First-principles data

Within GLLB-SC, GeSeO (space group P3₁, no. 144) is found to have a CBM effective mass of 0.40 m₀.
alpha-AuTi (+1% biaxial strain parallel to (001)) was studied in PBEsol, where its volume per atom equals 16.5 A^3/atom. Measurements on unstrained AuTi (Pm-3m) find a volume of 17.23 Å³/atom (diffraction).
PbSnAg₂Te₄ (space group Fmm2, no. 42) was studied in LDA (remark: doubtful: the gap is so narrow that the bands may be crossed or inverted), where its theoretical minimum direct band gap equals 0.880 eV.
AlGaBP₃ (space group Cm, no. 8) (same cell size and shape as GaAlBAs₃) was studied in LDA, where its theoretical minimum direct band gap equals 1.176 eV.
Within r²SCAN, IrLaMgGe₂ (space group I4̄m2, no. 119) (uniaxial [001] strain of +1.2%) is found to have a lattice parameter a of 4.187 Å, a cell parameter along the c axis of 11.27 Å, a mass per unit volume of 8.413 g/cc, a mean NN distance of 2.715 Å, a shortest Ge–neighbor distance in the first coordination shell of 2.585 Å and a longest Ge bond length in the first coordination shell of 2.603 Å.
Bi₂Ti₃Sb (space group Cmcm, no. 63) was studied in PBEsol (remark: without LO-TO splitting), where its highest Γ-point phonon frequency equals 261 cm⁻¹.
HfW₂ZrC₄ (space group C2/m, no. 12) was studied in r²SCAN, where its mass per unit volume equals 12.50 g/cc, its mean NN distance equals 2.218 Å, its lattice parameter a equals 10.57 Å, its b lattice parameter equals 3.176 Å, its cell parameter along the c axis equals 5.506 Å and its angle β between the conventional lattice vectors a and c equals 100.0 deg.
Within r²SCAN, InCu₂TlCl₆ (space group R3̄, no. 148) (uniaxial [112̄0] strain of -2.25%) is found to have a theoretical minimum direct band gap of 1.539 eV.
Within evGW@r²SCAN, Cu₂BiYTe₄ (space group P2/m, no. 10) is found to have a strong-absorption edge at α = 10 × 10⁴ cm⁻¹ of 2.198 eV, a 589 nm reflectivity of 41.92 %, a real refractive index (589 nm) of 4.660, an absorption index k at 589 nm of 0.249, a real refractive index (193 nm) of 1.433 and an absorption index k at 193 nm of 1.972.
CrNbO3 (space group R-3c) was studied in PBEsol, where its real refractive index (589 nm) equals 1.310, its real refractive index (193 nm) equals 2.022 and its absorption index k at 193 nm equals 1.341.
Within WC, full-Heusler FeCo₂Si (remark: doubtful: the average over energy may be far from the value at the Fermi level itself, and can even change the other way) is found to have a D(E) averaged from about 0.2 eV below to about 0.2 eV above E_F of 1.219 states/eV per atom.
Within SOGGA, Ti₃Si₄C₇ (space group R3m, no. 160) (remark: doubtful) is found to have a CBM effective mass of 0.76 m₀.
GaHg₃Sr (space group I4mm, no. 107) was studied in HSE06, where its theoretical E_gap equals 0.00 eV.
Within WC, TiNb6Pb (space group Amm2) is found to have a D(E) averaged from about 0.2 eV below to about 0.2 eV above E_F of 1.068 states/eV per atom.
NiSrF₆ (space group R3̄, no. 148) was studied in LDA+U, where its theoretical minimum direct band gap equals 2.199 eV.
TlSrO₆Br (space group P312, no. 149) (same cell size and shape as SrTlO₆I) was studied in r²SCAN, where its elastic stiffness constant C33 equals 76.54 GPa, its elastic stiffness constant C44 equals 26.65 GPa, its VRH Poisson's ratio equals 0.299, its aggregate compressional wave velocity V_P equals 4.391 km s⁻¹, its transverse sound velocity v_t of the polycrystalline aggregate equals 2.352 km s⁻¹ and its Debye temperature Θ_D from the average sound velocity equals 314.7 K.
tin(II) oxide (space group P6₃mc, no. 186) was studied in HSE06, where its theoretical minimum direct band gap equals 2.322 eV. Measurements on SnO (P4/nmm) find a smallest direct gap of 2.27 eV.
Ta2GaGe (space group P63/mmc) was studied in rSCAN, where its theoretical E_gap equals 0.00 eV.
Within PBEsol, Ni₄Ti₃Ge₄ (space group Immm, no. 71) (9 GPa) (remark: doubtful: the average over energy may be far from the value at the Fermi level itself, and can even change the other way) is found to have a D(E) averaged from about 0.4 eV below to about 0.4 eV above E_F of 0.563 states/eV per atom.
AlPtZr (space group P6̄2m, no. 189) (uniaxial [11̄00] strain of -2%) was studied in MS-B86bl (remark: doubtful: the average over energy may be far from the value at the Fermi level itself, and can even change the other way), where its D(E) averaged from about 0.2 eV below to about 0.2 eV above E_F equals 0.668 states/eV per atom.
Within PBEsol+DMFT, Ni2PdSn2 (space group P3m1) (+1.5% biaxial strain in the (0001) plane) is found to have a theoretical E_gap of 0.00 eV.
Within rev-vdW-DF2, beta-mercury(II) sulfide (space group F4̄3m, no. 216) is found to have a volume per atom of 26.4 A^3/atom. As measured, it has a volume of 25.05 Å³/atom (diffraction).
Na₂CsSbSe₄ (space group I4̄2m, no. 121) was studied in r²SCAN, where its elastic stiffness constant C33 equals 21.79 GPa, its elastic stiffness constant C44 equals 6.60 GPa, its VRH Poisson's ratio equals 0.310, its aggregate compressional wave velocity V_P equals 2.802 km s⁻¹, its transverse sound velocity v_t of the polycrystalline aggregate equals 1.470 km s⁻¹ and its Debye temperature Θ_D from the average sound velocity equals 151.2 K.
Mg3Y3CuSi2 (space group P-62m) was studied in r²SCAN, where its elastic stiffness constant C33 equals 117.9 GPa, its elastic stiffness constant C44 equals 75.47 GPa, its VRH Poisson's ratio equals 0.204, its aggregate compressional wave velocity V_P equals 6.072 km s⁻¹, its transverse sound velocity v_t of the polycrystalline aggregate equals 3.702 km s⁻¹ and its Debye temperature Θ_D from the average sound velocity equals 440.0 K.